Relaxed structures from a DFT study of Ag on Si's site in HfSiO4 (I41/amd)

They can include metastable forms and reference structures, such as a clean host or a free molecule. Learned potentials proposed many of the starting structures, and made any amorphous part.

A periodic cell (AgHf16O64Si15, charge +1), relaxed in r2SCAN with forces of up to 0.13 eV/Å left:
96
Lattice="6.5812 -6.5812 5.9708 6.5812 6.5812 5.9708 -6.5812 -6.5812 5.9708" pbc="T T T"
O -1.214 -1.59 2.648
O 1.191 -1.581 2.631
Si -0.005 -1.624 3.739
Hf 3.338 1.645 3.732
O 3.277 -2.844 4.131
O 3.284 -0.412 4.156
O -0.003 -2.869 4.787
O 0.031 -0.453 4.867
Hf -0.004 -4.939 5.221
Si 3.29 -1.641 5.221
O -4.491 -4.974 5.575
O 4.505 -4.901 5.605
O 4.514 1.65 5.632
O -2.074 -4.939 5.655
O 2.074 -4.929 5.654
O 2.071 1.647 5.714
O 2.088 -1.668 6.318
O 4.518 -1.644 6.289
Si -3.319 -4.938 6.702
Si 3.312 -4.938 6.71
Hf -0.001 -1.666 6.705
Hf 6.582 -1.566 6.682
Si 3.322 1.646 6.739
Hf 6.575 4.88 6.707
O 6.519 -6.153 6.805
O 6.784 -3.671 6.775
O -0.003 -6.151 7.106
O -0.004 -3.723 7.109
O 6.573 0.447 7.137
O 6.571 2.857 7.146
O -3.362 -6.135 7.81
O 3.322 -6.149 7.797
O -3.354 -3.728 7.794
O 3.37 -3.744 7.822
O 3.332 0.42 7.802
O 3.33 2.863 7.811
Hf -3.305 -8.219 8.206
Hf 3.285 -8.225 8.207
Si -0.011 -4.938 8.18
Ag 6.488 -4.851 8.206
Hf 3.29 -1.652 8.206
Si 6.577 1.649 8.231
O -1.234 -8.158 8.592
O 1.213 -8.176 8.593
O -1.225 -1.691 8.602
O 1.218 -1.694 8.61
O 5.382 -1.731 8.589
O 7.788 -1.685 8.614
O -1.219 -4.933 9.267
O 1.191 -4.934 9.273
O 5.362 1.642 9.302
O 7.789 1.641 9.306
O 5.31 -5.15 9.637
O 7.792 -4.887 9.606
Si -0.011 -8.172 9.656
Hf 3.204 -4.942 9.73
Si -0.008 -1.684 9.673
Si 6.577 -1.674 9.701
Hf 3.305 1.64 9.708
Hf 9.852 1.652 9.715
O 3.287 -9.439 10.11
O 3.261 -7.004 10.121
O 3.283 -2.879 10.122
O 9.878 -2.871 10.113
O 3.307 -0.45 10.094
O 9.872 -0.434 10.116
O -0.034 -9.419 10.676
O -0.007 -0.432 10.697
O -0.005 -6.981 10.767
O -0.011 -2.876 10.779
O 6.54 -2.868 10.805
O 6.567 -0.437 10.758
Hf 0.007 -11.506 11.041
Si 3.284 -8.226 11.191
Hf -0.014 -4.927 11.191
Si 3.28 -1.651 11.19
Si 9.871 -1.651 11.191
Hf 6.563 -4.95 11.341
O 2.039 -4.938 11.616
O 4.477 -4.908 11.706
O 2.061 -8.204 12.261
O 4.497 -8.23 12.272
O 8.654 -1.652 12.267
O 11.091 -1.659 12.269
O 2.052 -1.645 12.257
O 4.483 -1.638 12.281
Si 3.23 -4.932 12.726
Hf 6.568 -1.633 12.665
O 6.573 -6.17 13.137
O 6.572 -3.699 13.133
O 3.234 -6.156 13.788
O 3.215 -3.709 13.79
Hf 3.282 -8.227 14.175
Si 6.571 -4.932 14.176
O 5.338 -4.932 15.22
O 7.809 -4.934 15.216

A periodic cell (AgHf42O168Si41, charge -3), relaxed in r2SCAN with forces of up to 0.12 eV/Å left:
252
Lattice="-13.1625 0 5.9708 -6.5812 -13.1625 0 3.2906 3.2906 14.927" pbc="T T T"
O -4.47 -8.092 0.301
Si -3.289 -4.929 0.746
O -6.14 -10.121 0.786
O -6.541 -12.778 0.941
O -9.909 -12.749 1.822
O -3.275 -6.14 1.83
O -3.296 -3.712 1.823
Ag -7.22 -10.914 2.249
Si -6.577 -4.929 2.229
Hf -3.277 -1.623 2.249
O -7.809 -8.157 2.64
O -5.371 -1.66 2.64
O -5.351 -8.191 2.654
O -1.236 -1.631 2.685
O -11.982 -11.535 3.347
O -7.796 -4.936 3.311
O -5.365 -4.932 3.315
O -7.985 -12.014 3.709
Si -6.583 -8.228 3.708
Hf -9.872 -4.942 3.727
Hf -3.287 -4.941 3.717
Si -6.575 -1.649 3.732
Hf -9.858 -11.542 3.849
O -9.864 -2.874 4.134
O -9.862 -9.428 4.154
O -9.877 -7.001 4.157
O -3.287 -6.998 4.157
O -3.291 -2.891 4.163
O -3.439 -0.473 4.176
O -13.16 -9.439 4.813
O -6.624 -9.42 4.819
O -13.159 -7.004 4.812
O -6.579 -7.006 4.799
O -6.577 -2.868 4.806
O -6.584 -0.439 4.82
O 0.104 -0.527 4.897
Hf -6.577 -11.576 5.153
Hf -13.172 -11.518 5.227
Si -9.873 -8.22 5.235
Hf -13.162 -4.917 5.248
Hf -6.583 -4.948 5.216
Si -9.864 -1.653 5.211
Si -3.323 -1.675 5.24
O -17.583 -11.601 5.556
O -11.083 -4.936 5.634
O -8.655 -4.934 5.635
O -4.513 -4.941 5.639
O -2.073 -4.943 5.64
O -15.21 -11.511 5.661
O -11.126 -11.512 5.696
O -8.683 -11.393 5.814
O -15.214 -8.225 6.285
O -11.093 -8.225 6.312
O -8.672 -8.211 6.329
O -4.503 -8.227 6.314
O -11.072 -1.66 6.285
O -4.522 -1.687 6.34
O -8.648 -1.647 6.29
O -2.091 -1.638 6.304
Si -16.458 -11.522 6.724
Hf -6.59 -8.253 6.699
Hf -13.166 -8.23 6.723
Si -9.872 -4.926 6.716
Si -3.293 -4.939 6.71
Hf -6.596 -1.644 6.724
Hf -13.16 -1.507 6.674
Si -9.925 -11.483 6.793
O -13.163 -10.297 7.146
O -13.162 -6.166 7.138
O -6.597 -6.16 7.118
O -13.167 -3.736 7.117
O -6.598 -3.724 7.122
O -6.587 0.423 7.145
O -6.569 -10.273 7.162
O -0.016 0.407 7.158
O -16.474 -10.28 7.767
O -3.291 -6.152 7.792
O -9.879 -6.142 7.798
O -9.867 -3.714 7.798
O -3.289 -3.722 7.791
O -9.871 0.422 7.796
O -3.341 0.437 7.842
O -9.968 -10.277 7.881
Si -13.184 -11.518 8.225
Si -6.593 -11.513 8.196
Hf -16.477 -8.238 8.199
Hf -9.88 -8.213 8.228
Hf -3.296 -8.228 8.223
Si -13.164 -4.931 8.2
Si -6.597 -4.945 8.193
Hf -9.898 -1.62 8.207
Hf -3.3 -1.633 8.214
O -14.387 -8.224 8.623
O -11.951 -8.213 8.638
O -7.809 -8.222 8.633
O -5.364 -8.218 8.629
O -11.94 -1.658 8.62
O -7.808 -1.653 8.62
O -5.375 -1.649 8.636
O -1.227 -1.648 8.623
O -14.38 -11.514 9.308
O -11.958 -11.522 9.305
O -14.378 -4.948 9.288
O -11.948 -4.948 9.287
O -7.806 -4.939 9.283
O -5.375 -4.94 9.258
O 1.211 1.643 9.279
O -1.229 1.655 9.289
O -18.491 -11.552 9.506
Hf -16.599 -11.519 9.746
Hf -9.892 -11.504 9.729
Si -13.176 -8.223 9.704
Si -6.585 -8.224 9.701
Hf -9.882 -4.924 9.697
Hf -3.296 -4.924 9.674
Si -13.154 -1.648 9.696
Si -6.599 -1.645 9.703
Si -0.006 -1.641 9.694
O -16.452 -9.429 10.121
O -9.868 -9.428 10.149
O -9.872 -6.997 10.125
O -3.298 -6.999 10.116
O -9.877 -2.874 10.129
O -3.289 -2.841 10.095
O -9.863 -0.448 10.133
O -3.291 -0.418 10.127
O -13.162 -9.434 10.79
O -6.589 -9.443 10.775
O -13.173 -7.01 10.787
O -6.585 -7.001 10.772
O -13.17 -2.899 10.757
O -6.602 -2.864 10.777
O -6.588 -0.436 10.789
O -0.009 -0.426 10.774
Hf -13.192 -11.516 11.173
Si -16.454 -8.222 11.198
Si -9.866 -8.207 11.213
Si -3.296 -8.217 11.208
Hf -13.167 -4.934 11.187
Hf -6.591 -4.934 11.178
Si -9.868 -1.656 11.206
Si -3.29 -1.639 11.193
Hf -0.002 1.652 11.179
O -4.524 -4.842 11.526
O -11.093 -4.941 11.613
O -8.663 -4.93 11.608
O -2.078 -4.876 11.554
O -2.078 1.65 11.615
O 2.071 1.596 11.563
O -4.513 1.652 11.615
O -17.657 -11.53 11.74
O -15.208 -11.514 11.658
O -4.535 -8.235 12.243
O -15.238 -8.224 12.283
O -11.087 -8.208 12.284
O -8.651 -8.207 12.288
O -11.064 -1.678 12.309
O -8.646 -1.653 12.283
O -4.51 -1.639 12.265
O -2.069 -1.637 12.266
Si -3.315 -4.881 12.611
Hf -13.162 -8.227 12.689
Hf -6.556 -8.219 12.705
Si -9.875 -4.937 12.69
Hf -13.156 -1.645 12.682
Hf -6.579 -1.643 12.686
Hf 0.005 -1.637 12.679
Si -9.832 1.642 12.735
Si -3.296 1.652 12.692
O -13.148 -10.293 13.107
O -6.579 -10.302 13.091
O -13.156 -6.157 13.102
O -6.595 -6.136 13.077
O -13.159 -3.725 13.094
O -6.579 -3.714 13.097
O -6.569 0.425 13.105
O 0.002 0.433 13.09
O -3.386 -6.123 13.59
O -3.294 -3.676 13.706
O -16.408 -10.298 13.811
O -9.875 -10.292 13.767
O -9.874 -6.152 13.771
O -9.869 -3.728 13.774
O -9.821 0.42 13.811
O -3.294 0.433 13.765
Hf -9.861 -8.224 14.19
Si -13.156 -4.937 14.174
Si -6.587 -4.935 14.172
Hf -9.868 -1.654 14.191
Hf -3.285 -1.637 14.187
Si -6.567 1.646 14.175
Si -0.002 1.647 14.176
Hf -3.237 -8.236 14.252
O -14.378 -8.217 14.594
O -11.944 -8.221 14.595
O -7.804 -8.23 14.605
O -5.391 -8.185 14.586
O -7.793 -1.656 14.595
O -11.943 -1.649 14.601
O -5.363 -1.644 14.588
O -1.209 -1.63 14.584
O -14.376 -4.936 15.242
O -7.807 -4.931 15.248
O -5.378 -4.946 15.249
O -1.229 1.644 15.242
O -11.943 -4.933 15.258
O -7.779 1.646 15.256
O -5.353 1.645 15.256
O 1.202 1.641 15.256
Hf -3.267 -4.953 15.559
Si -13.161 -8.221 15.673
Si -6.583 -8.225 15.697
Hf -9.865 -4.941 15.68
Si -6.576 -1.653 15.671
Hf -9.866 1.639 15.673
Hf -3.281 1.651 15.68
O -16.452 -9.438 16.095
O -9.88 -9.44 16.089
O -9.874 -7.011 16.094
O -9.87 -2.873 16.089
O -3.274 -2.822 16.055
O -9.871 -0.449 16.088
O -3.294 -0.408 16.09
O -13.16 -9.446 16.739
O -13.161 -6.997 16.741
O -13.165 -2.858 16.74
O -6.571 -0.434 16.745
O -6.658 -6.998 16.764
O -6.584 -2.865 16.751
Si -9.879 -8.229 17.179
Hf -13.163 -4.931 17.159
Hf -6.572 -4.946 17.168
Si -9.869 -1.658 17.172
Hf -6.572 1.643 17.155
O -8.648 1.592 17.535
O -11.084 -4.937 17.578
O -8.656 -4.927 17.58
O -4.502 1.645 17.579
O -15.217 -8.215 18.215
O -11.108 -8.223 18.241
O -11.093 -1.656 18.238
O -8.648 -1.658 18.241
Si -9.87 1.6 18.612
Hf -13.169 -8.232 18.663
Si -9.868 -4.93 18.663
O -13.131 -3.705 19.038
O -6.559 2.838 19.038
O -13.171 -6.135 19.065
O -9.865 2.845 19.605
O -9.875 0.394 19.69
Si -13.138 -4.907 20.134
O -11.951 -1.649 20.557

A periodic cell (AgHf42O168Si41, charge -1), relaxed in r2SCAN:
252
Lattice="-13.1625 0 5.9708 -6.5812 -13.1625 0 3.2906 3.2906 14.927" pbc="T T T"
O -4.474 -8.134 0.303
Si -3.285 -4.937 0.744
O -6.232 -10.174 0.806
O -6.673 -12.736 0.947
O -9.883 -12.755 1.828
O -3.277 -6.15 1.828
O -3.291 -3.721 1.825
Ag -7.021 -11.081 2.239
Si -6.574 -4.922 2.237
Hf -3.281 -1.647 2.247
O -7.76 -8.347 2.615
O -5.343 -8.215 2.647
O -5.364 -1.653 2.648
O -1.227 -1.615 2.679
O -11.965 -11.516 3.324
O -7.792 -4.932 3.314
O -5.359 -4.93 3.315
O -5.369 -11.429 3.53
O -7.928 -11.871 3.672
Si -6.558 -8.248 3.724
Hf -9.866 -4.942 3.733
Hf -3.281 -4.944 3.725
Si -6.575 -1.647 3.733
Hf -9.921 -11.554 3.829
O -9.834 -7.029 4.136
O -3.284 -7.007 4.148
O -9.865 -2.875 4.144
O -9.869 -9.456 4.161
O -3.286 -2.883 4.155
O -3.385 -0.461 4.173
O -13.155 -9.449 4.813
O -6.62 -9.438 4.833
O -13.147 -7.013 4.807
O -6.594 -7.011 4.782
O -6.579 -2.865 4.81
O -6.579 -0.432 4.816
O 0.08 -0.488 4.889
Hf -13.191 -11.519 5.237
Si -9.863 -8.235 5.232
Hf -13.159 -4.929 5.238
Hf -6.577 -4.942 5.217
Si -9.869 -1.65 5.217
Si -3.307 -1.674 5.241
Hf -6.561 -11.557 5.261
O -17.619 -11.598 5.559
O -11.079 -4.949 5.633
O -8.652 -4.941 5.635
O -4.507 -4.943 5.635
O -2.068 -4.942 5.635
O -15.229 -11.518 5.658
O -11.122 -11.522 5.676
O -8.682 -11.491 5.764
O -15.214 -8.231 6.291
O -11.085 -8.222 6.305
O -8.66 -8.228 6.325
O -4.505 -8.235 6.298
O -4.514 -1.678 6.329
O -11.084 -1.644 6.292
O -8.655 -1.641 6.301
O -2.081 -1.645 6.309
Si -16.477 -11.525 6.714
Hf -13.155 -8.226 6.718
Hf -6.584 -8.245 6.711
Si -9.867 -4.934 6.718
Si -3.287 -4.942 6.709
Hf -13.168 -1.557 6.699
Hf -6.589 -1.648 6.724
Si -9.919 -11.511 6.778
O -13.166 -10.3 7.139
O -13.157 -6.153 7.13
O -6.586 -6.161 7.115
O -13.165 -3.716 7.126
O -6.591 -3.726 7.122
O -6.592 0.427 7.142
O -6.576 -10.294 7.161
O 0.001 0.409 7.172
O -16.492 -10.29 7.769
O -9.934 -10.293 7.849
O -3.287 -6.158 7.786
O -9.869 -6.148 7.8
O -9.871 -3.715 7.793
O -3.286 -3.726 7.791
O -9.903 0.435 7.808
O -3.344 0.427 7.841
Si -13.186 -11.516 8.223
Hf -16.45 -8.235 8.201
Hf -9.869 -8.221 8.225
Hf -3.287 -8.235 8.207
Si -13.159 -4.926 8.203
Si -6.586 -4.946 8.196
Hf -9.891 -1.629 8.208
Hf -3.293 -1.645 8.219
Si -0.004 1.643 8.224
O -14.375 -8.224 8.619
O -11.942 -8.219 8.628
O -7.796 -8.227 8.628
O -5.361 -8.226 8.621
O -5.372 -1.652 8.629
O -1.216 -1.652 8.624
O -11.953 -1.624 8.612
O -7.806 -1.648 8.623
O -14.398 -11.509 9.297
O -11.964 -11.518 9.303
O -14.373 -4.944 9.287
O -11.942 -4.943 9.287
O -7.798 -4.941 9.282
O -5.366 -4.943 9.266
O -1.225 1.648 9.301
O 1.218 1.643 9.296
Hf -16.547 -11.513 9.722
Hf -9.886 -11.511 9.728
Si -13.163 -8.225 9.702
Si -6.576 -8.23 9.702
Hf -9.873 -4.93 9.7
Hf -3.286 -4.932 9.673
Si -13.155 -1.634 9.708
Si -6.591 -1.646 9.703
Si 0.003 -1.646 9.698
O -16.432 -9.437 10.113
O -9.864 -9.434 10.137
O -9.863 -7.003 10.123
O -3.292 -7.005 10.102
O -9.877 -2.864 10.117
O -3.287 -2.851 10.101
O -9.877 -0.435 10.126
O -3.288 -0.423 10.127
O -13.158 -9.438 10.786
O -6.582 -9.444 10.783
O -13.162 -7.011 10.782
O -6.578 -7.009 10.776
O -13.161 -2.883 10.763
O -6.59 -2.863 10.78
O -6.583 -0.433 10.785
O 0.001 -0.431 10.779
Hf -13.181 -11.517 11.184
Si -16.447 -8.228 11.193
Si -9.861 -8.216 11.208
Si -3.292 -8.226 11.179
Hf -13.159 -4.935 11.189
Hf -6.58 -4.936 11.18
Si -9.869 -1.65 11.201
Si -3.285 -1.644 11.193
Hf 0.005 1.645 11.193
O -15.218 -11.519 11.627
O -11.083 -4.938 11.61
O -8.651 -4.933 11.605
O -4.507 -4.875 11.554
O -2.065 -4.887 11.561
O 2.08 1.607 11.586
O -4.509 1.651 11.614
O -2.072 1.651 11.618
O -17.653 -11.547 11.698
O -4.515 -8.234 12.243
O -15.235 -8.226 12.278
O -11.081 -8.216 12.282
O -8.646 -8.217 12.29
O -11.066 -1.674 12.302
O -8.646 -1.65 12.276
O -4.503 -1.643 12.27
O -2.067 -1.641 12.27
Si -3.289 -4.892 12.626
Hf -13.158 -8.229 12.687
Hf -6.564 -8.221 12.693
Si -9.864 -4.939 12.686
Hf -13.151 -1.652 12.688
Hf -6.577 -1.645 12.687
Hf 0.011 -1.643 12.679
Si -9.833 1.633 12.718
Si -3.291 1.655 12.69
O -13.15 -10.3 13.104
O -6.573 -10.299 13.105
O -13.149 -6.159 13.097
O -6.577 -6.145 13.081
O -13.152 -3.726 13.093
O -6.577 -3.719 13.101
O -6.571 0.424 13.103
O 0 0.429 13.094
O -3.313 -6.127 13.64
O -3.28 -3.687 13.728
O -16.418 -10.308 13.789
O -9.869 -10.293 13.771
O -9.862 -6.155 13.768
O -9.85 -3.731 13.775
O -9.826 0.417 13.799
O -3.29 0.436 13.765
Hf -3.257 -8.251 14.144
Hf -9.866 -8.225 14.188
Si -13.15 -4.941 14.171
Si -6.568 -4.941 14.173
Hf -9.863 -1.655 14.189
Hf -3.282 -1.622 14.175
Si -6.568 1.643 14.178
Si 0.001 1.641 14.181
O -14.374 -8.225 14.59
O -11.94 -8.225 14.594
O -7.798 -8.212 14.623
O -5.371 -8.187 14.572
O -11.937 -1.657 14.6
O -7.786 -1.663 14.597
O -5.353 -1.647 14.591
O -1.211 -1.644 14.59
O -14.369 -4.939 15.242
O -5.348 -4.936 15.245
O -7.775 -4.971 15.269
O -11.934 -4.937 15.253
O -7.78 1.64 15.259
O -5.352 1.64 15.258
O -1.221 1.642 15.253
O 1.209 1.621 15.261
Hf -3.251 -4.89 15.577
Si -13.159 -8.227 15.67
Si -6.561 -8.247 15.681
Hf -9.861 -4.945 15.672
Si -6.567 -1.658 15.672
Hf -9.863 1.634 15.674
Hf -3.282 1.652 15.679
O -16.451 -9.447 16.078
O -9.88 -9.442 16.093
O -9.875 -7.012 16.093
O -9.855 -2.881 16.091
O -3.288 -2.84 16.08
O -9.865 -0.451 16.087
O -3.285 -0.416 16.085
O -13.154 -9.449 16.741
O -13.155 -7.007 16.744
O -13.156 -2.862 16.745
O -6.556 -2.881 16.748
O -6.461 -7.046 16.789
O -6.567 -0.444 16.753
Si -9.886 -8.228 17.173
Hf -13.151 -4.936 17.151
Hf -6.566 -4.949 17.167
Si -9.862 -1.662 17.169
Hf -6.572 1.638 17.155
O -8.645 1.595 17.547
O -8.635 -4.956 17.582
O -11.069 -4.942 17.574
O -4.499 1.641 17.578
O -15.222 -8.229 18.202
O -11.101 -8.228 18.25
O -11.081 -1.657 18.242
O -8.641 -1.665 18.242
Si -9.86 1.6 18.628
Hf -13.167 -8.239 18.655
Si -9.858 -4.942 18.66
O -13.127 -3.716 19.044
O -6.56 2.839 19.043
O -13.161 -6.147 19.063
O -9.844 2.84 19.648
O -9.866 0.402 19.72
Si -13.133 -4.922 20.133
O -11.945 -1.652 20.558

A periodic cell (AgHf42O168Si41, charge +1), relaxed in r2SCAN with forces of up to 0.19 eV/Å left:
252
Lattice="-13.1625 0 5.9708 -6.5812 -13.1625 0 3.2906 3.2906 14.927" pbc="T T T"
O -4.523 -8.171 0.297
Si -3.288 -4.927 0.739
O -9.898 -12.732 1.83
O -3.301 -6.151 1.815
O -3.284 -3.718 1.826
Ag -5.751 -10.963 2.118
O -7.304 -12.119 2.247
Si -6.577 -4.895 2.236
Hf -3.306 -1.638 2.248
O -5.38 -8.287 2.61
O -7.799 -8.221 2.612
O -1.203 -1.666 2.639
O -5.369 -1.632 2.657
O -11.976 -11.506 3.329
O -7.79 -4.921 3.318
O -5.361 -4.923 3.311
O -7.839 -11.706 3.474
Hf -9.936 -11.514 3.741
Si -6.597 -8.255 3.705
Hf -9.864 -4.935 3.733
Hf -3.291 -4.93 3.729
Si -6.583 -1.638 3.739
O -9.878 -9.439 4.131
O -9.864 -7.007 4.14
O -3.311 -7.022 4.123
O -3.284 -2.861 4.142
O -3.311 -0.435 4.145
O -9.879 -2.854 4.156
O -13.167 -9.451 4.809
O -6.578 -9.497 4.76
O -13.166 -7.027 4.807
O -6.571 -7.037 4.784
O -6.578 -2.86 4.808
O -6.591 -0.423 4.82
O -0.03 -0.482 4.886
Hf -13.174 -11.519 5.24
Si -9.868 -8.226 5.215
Hf -13.158 -4.973 5.202
Hf -6.58 -4.943 5.21
Si -9.875 -1.641 5.238
Si -3.288 -1.647 5.227
Hf -6.516 -11.573 5.299
O -17.727 -11.606 5.635
O -11.092 -11.508 5.642
O -8.649 -11.488 5.622
O -11.093 -4.939 5.641
O -8.657 -4.933 5.631
O -4.506 -4.931 5.618
O -2.07 -4.93 5.615
O -15.267 -11.466 5.658
O -15.258 -8.274 6.313
O -11.085 -8.228 6.297
O -8.647 -8.234 6.289
O -4.502 -8.246 6.295
O -8.658 -1.652 6.315
O -2.072 -1.655 6.307
O -11.096 -1.641 6.321
O -4.507 -1.641 6.301
Si -16.492 -11.569 6.707
Si -9.854 -11.501 6.707
Hf -13.157 -8.251 6.708
Hf -6.577 -8.236 6.701
Si -9.87 -4.935 6.714
Si -3.286 -4.924 6.692
Hf -6.575 -1.651 6.716
Hf -13.165 -1.81 6.754
O -13.149 -10.309 7.128
O -13.169 -6.188 7.119
O -6.589 -6.158 7.101
O -13.147 -3.775 7.131
O -6.585 -3.724 7.108
O -6.581 0.428 7.131
O -6.559 -10.295 7.153
O 0.025 0.427 7.171
O -16.726 -10.332 7.786
O -9.859 -10.29 7.794
O -9.865 -6.154 7.788
O -3.286 -6.139 7.765
O -9.881 -3.718 7.794
O -3.288 -3.704 7.77
O -9.832 0.41 7.807
O -3.266 0.444 7.783
Si -13.129 -11.522 8.213
Si -6.542 -11.506 8.239
Hf -16.455 -8.198 8.199
Hf -9.866 -8.224 8.204
Hf -3.28 -8.209 8.19
Si -13.16 -4.999 8.217
Si -6.589 -4.942 8.183
Hf -9.843 -1.65 8.225
Hf -3.278 -1.619 8.198
O -14.387 -8.257 8.618
O -11.95 -8.237 8.614
O -7.791 -8.219 8.609
O -5.356 -8.214 8.613
O -7.78 -1.655 8.615
O -11.963 -1.576 8.601
O -5.355 -1.624 8.615
O -1.199 -1.633 8.623
O -5.369 -4.933 9.247
O -14.343 -11.495 9.289
O -11.913 -11.518 9.288
O -14.383 -4.962 9.275
O -11.94 -4.97 9.28
O -7.8 -4.931 9.269
O -1.185 1.66 9.306
O 1.257 1.662 9.321
Hf -3.289 -4.883 9.641
O -18.33 -11.812 9.668
Hf -9.838 -11.497 9.692
Si -13.164 -8.241 9.698
Si -6.576 -8.215 9.691
Hf -9.867 -4.945 9.699
Si -13.161 -1.633 9.715
Si -6.567 -1.629 9.698
Si 0.017 -1.624 9.704
Hf -16.35 -11.566 9.862
O -16.434 -9.458 10.111
O -9.861 -9.433 10.114
O -9.87 -7.008 10.109
O -3.284 -6.953 10.082
O -9.886 -2.878 10.117
O -3.284 -2.808 10.077
O -9.767 -0.471 10.147
O -3.273 -0.389 10.104
O -13.133 -2.887 10.749
O -13.15 -9.449 10.788
O -6.581 -9.427 10.781
O -13.168 -7.018 10.769
O -6.584 -6.992 10.763
O -6.579 -2.844 10.771
O -6.574 -0.414 10.781
O 0.026 -0.41 10.789
Si -3.29 -8.176 11.135
Si -16.449 -8.236 11.184
Si -9.873 -8.218 11.193
Hf -13.153 -4.945 11.188
Hf -6.584 -4.916 11.163
Si -9.846 -1.682 11.22
Si -3.28 -1.606 11.177
Hf -6.522 1.651 11.213
Hf 0.022 1.664 11.214
O -4.515 -4.794 11.511
O -2.061 -4.796 11.524
O -11.082 -4.94 11.603
O -8.653 -4.931 11.6
O -4.477 1.671 11.613
O -2.048 1.671 11.612
O -15.174 -11.532 11.668
O 2.095 1.733 11.681
O -17.61 -11.514 11.782
O -4.517 -8.192 12.205
O -15.231 -8.221 12.263
O -11.085 -8.219 12.274
O -8.656 -8.21 12.275
O -8.637 -1.675 12.301
O -11.069 -1.642 12.289
O -4.496 -1.603 12.259
O -2.063 -1.609 12.258
Si -3.294 -4.787 12.566
Hf -13.155 -8.224 12.688
Hf -6.604 -8.216 12.673
Si -9.867 -4.93 12.684
Hf -13.151 -1.658 12.701
Hf -6.569 -1.635 12.691
Hf 0.007 -1.635 12.684
Si -3.261 1.682 12.689
Si -9.785 1.643 12.787
O -13.145 -10.295 13.119
O -6.588 -10.29 13.108
O -13.146 -6.152 13.085
O -6.557 -6.139 13.078
O -13.148 -3.722 13.082
O -6.594 -3.703 13.078
O -6.555 0.437 13.12
O 0.026 0.439 13.113
O -3.307 -6.065 13.512
O -3.297 -3.635 13.716
O -16.357 -10.288 13.83
O -9.848 -10.272 13.774
O -9.865 -6.146 13.765
O -9.865 -3.717 13.769
O -9.782 0.426 13.849
O -3.271 0.466 13.766
Hf -3.329 -8.059 13.991
Hf -9.861 -8.207 14.188
Si -13.147 -4.936 14.163
Si -6.595 -4.918 14.153
Hf -9.853 -1.644 14.202
Hf -3.283 -1.576 14.17
Si -6.564 1.653 14.203
Si 0.012 1.657 14.19
O -5.35 -8.282 14.547
O -14.369 -8.207 14.587
O -11.935 -8.219 14.595
O -7.776 -8.195 14.599
O -11.926 -1.637 14.602
O -7.782 -1.637 14.608
O -5.35 -1.627 14.595
O -1.208 -1.625 14.582
O -14.369 -4.927 15.226
O -7.797 -4.943 15.249
O -5.375 -4.873 15.218
O -11.939 -4.927 15.251
O -7.767 1.652 15.308
O -5.345 1.661 15.274
O -1.203 1.651 15.27
O 1.231 1.654 15.278
O -3.387 -6.846 15.624
Hf -3.317 -4.82 15.558
Si -13.155 -8.214 15.668
Si -6.538 -8.229 15.667
Hf -9.867 -4.928 15.667
Si -6.565 -1.632 15.68
Hf -9.838 1.669 15.737
Hf -3.283 1.677 15.678
O -16.447 -9.407 16.068
O -9.874 -9.426 16.094
O -9.881 -6.998 16.091
O -9.86 -2.851 16.092
O -3.278 -2.803 16.073
O -9.861 -0.403 16.139
O -3.285 -0.386 16.089
O -13.16 -6.996 16.746
O -13.156 -9.425 16.761
O -6.522 -7.014 16.751
O -6.57 -2.851 16.756
O -13.144 -2.841 16.752
O -6.569 -0.42 16.767
Hf -13.156 -4.915 17.14
Si -9.893 -8.212 17.169
Hf -6.575 -4.932 17.151
Si -9.863 -1.641 17.179
Hf -6.568 1.657 17.187
O -11.086 -4.94 17.573
O -8.651 -4.941 17.574
O -4.507 1.662 17.589
O -8.647 1.733 17.657
O -15.238 -8.197 18.189
O -11.105 -8.22 18.256
O -11.076 -1.65 18.262
O -8.65 -1.654 18.261
Hf -13.164 -8.22 18.642
Si -9.87 -4.949 18.649
Si -9.862 1.731 18.749
O -13.205 -6.151 19.06
O -13.134 -3.711 19.062
O -6.561 2.875 19.093
O -9.865 0.447 19.766
O -9.874 2.908 19.919
Si -13.168 -4.931 20.134
O -11.933 -1.642 20.572
